DFT-PBE run on Au, (111) film, about 7 Å thick, with Ag for the outermost Au finished: DOS within ~0.2 eV of E_F = 0.306 states/eV per atom
DFT-PBEsol run on (10-10) 1T-palladium ditelluride surface, 14.1 Å thick film finished: calculated electronic band gap = 0.00 eV; vs measured: bulk PdTe2 (P-3m1): band gap = 0 eV (a metal, no gap)
DFT-PBEsol run on trigonal ordered Sc0.5Al0.5BN2 in P3m1, trigonal finished: directionally averaged hole effective mass (harmonic mean) = 0.779 m₀, highest Γ-point phonon frequency of the simulation cell = 1148 cm^-1
MACE-MPA-0 (machine-learned potential) run on orthorhombic Ba2SnPbZr4O12 in Amm2, orthorhombic finished: bulk modulus = 129 GPa